{"compound": "cubic barium nickel trioxide (BaNiO₃)", "space_group": "Pm-3m", "method": "LAK", "electronic DOS in a window of about ±0.4 eV centered on the Fermi energy [states/eV per atom]": 0.896, "maximum local spin moment [μB]": 1.045}
{"compound": "orthorhombic Cr₂CuRuNi₂Ga₂", "space_group": "C222", "method": "PET-OMat-S (machine-learned potential)", "remark": "not the ground state", "mean atomic volume [Å³/atom]": 12.7}
{"compound": "Y6Si3Te2S", "space_group": "C2/m", "method": "HSE06", "calculated E_g [eV]": 0.00}
{"compound": "monoclinic CdHg₂ZnS₄", "space_group": "Cm", "system": "-1% uniaxial strain along [100]", "method": "GW (G₀W₀@HSE06)", "calculated minimum direct band gap [eV]": 1.516}
{"compound": "orthorhombic CuAlGaO₄", "space_group": "Imma", "method": "MACE-MPA-0 (machine-learned potential)", "G_H [GPa]": 59.98, "E_VRH [GPa]": 160.1, "largest normal-mode wavenumber at the simulation cell's Brillouin-zone center [cm^-1]": 631.4, "Poisson's ratio (Hill)": 0.335, "longitudinal wave speed c_L in a polycrystal [km s⁻¹]": 6.806, "transverse elastic wave velocity in the polycrystal [km s⁻¹]": 3.393}
{"compound": "TaTi3Si2Ge2", "space_group": "Pm", "method": "r2SCAN", "E_form [eV atom⁻¹]": -0.59}
{"compound": "AgInSiTe4", "space_group": "I-4", "method": "PET-OMat-S (machine-learned potential)", "mean atomic volume [Å³/atom]": 33.3}
{"compound": "tetragonal ScZrP₂", "space_group": "P4/mmm", "method": "r2SCAN", "calculated E_g [eV]": 0.00}
{"compound": "double perovskite strontium aluminum tantalate", "space_group": "Fm-3m", "system": "+1.2% uniaxial strain along [001]", "method": "LDA", "minimum optical phonon frequency ω_min at the Γ point (imaginary modes negative) [cm^-1]": -78.10}
{"compound": "rhombohedral LuScAsTe", "space_group": "R3m", "method": "vdW-DF-C09", "mean atomic volume [Å³/atom]": 23.5}
{"compound": "orthorhombic W₃Ge₄Si₂", "space_group": "C222", "method": "HSE06", "remark": "doubtful", "calculated minimum direct band gap [eV]": 0.916}
{"compound": "rhombohedral MgSc₂O₄", "space_group": "R3m", "system": "on the lattice of MgGa2O4", "method": "DD-RSH-CAM", "calculated minimum direct band gap [eV]": 7.935}
{"compound": "triclinic AlPOSe₃", "space_group": "P1", "method": "r2SCAN+D3(BJ)", "calculated E_g [eV]": 2.31}
{"compound": "monoclinic InSbSe₃", "space_group": "Cm", "method": "rVV10", "largest normal-mode wavenumber at the simulation cell's Brillouin-zone center [cm^-1]": 191.1}
{"compound": "hexagonal pentacopper silicide (Cu₅Si)", "space_group": "P-62m", "method": "PBEsol", "remark": "without LO-TO splitting", "highest-frequency Γ mode without LO–TO splitting [cm^-1]": 299}
{"compound": "wurtzite CdSe", "space_group": "P63mc", "system": "+0.8% biaxial strain in the (11-20) plane", "measured": "unstrained CdSe (P63mc): volume 28.05 Å³/atom (diffraction)", "method": "r2SCAN", "mean atomic volume [Å³/atom]": 29.1}
{"compound": "tetragonal Cd₅OS₄", "space_group": "I-4m2", "method": "RS-DDH", "calculated minimum direct band gap [eV]": 1.884}
{"compound": "rock-salt HfC", "space_group": "Fm-3m", "system": "+3% biaxial strain in the (111) plane", "method": "HSE06", "calculated E_g [eV]": 0.00}
{"compound": "cubic Pt₆AuBi", "space_group": "Fm-3m", "method": "HISS", "electronic DOS in a window of about ±0.2 eV centered on the Fermi energy [states/eV per atom]": 0.536}
{"compound": "CaCdGe", "space_group": "P4/nmm", "method": "PBEsol", "E_form [eV atom⁻¹]": -0.49}
{"compound": "orthorhombic HfZr₂TiN₄", "space_group": "Cmmm", "method": "PBEsol", "minimum optical phonon frequency ω_min at the Γ point (imaginary modes negative) [cm^-1]": 132.2}
{"compound": "rhombohedral Mg₂LaBiO₆", "space_group": "R-3", "method": "HISS", "elastic stiffness constant C13 [GPa]": 86.41, "elastic stiffness constant C33 [GPa]": 251.6, "elastic stiffness constant C44 [GPa]": 69.94, "Poisson's ratio (Hill)": 0.279, "longitudinal wave speed c_L in a polycrystal [km s⁻¹]": 6.381, "transverse elastic wave velocity in the polycrystal [km s⁻¹]": 3.533}
{"compound": "tetragonal Ba₂Zn₂PSbF₂", "space_group": "P4mm", "method": "TM", "mean atomic volume [Å³/atom]": 21.5}
{"compound": "orthorhombic In₃GaP₄", "space_group": "Amm2", "method": "r2SCAN+D3(BJ)-ATM", "E_form [eV atom⁻¹]": -0.38}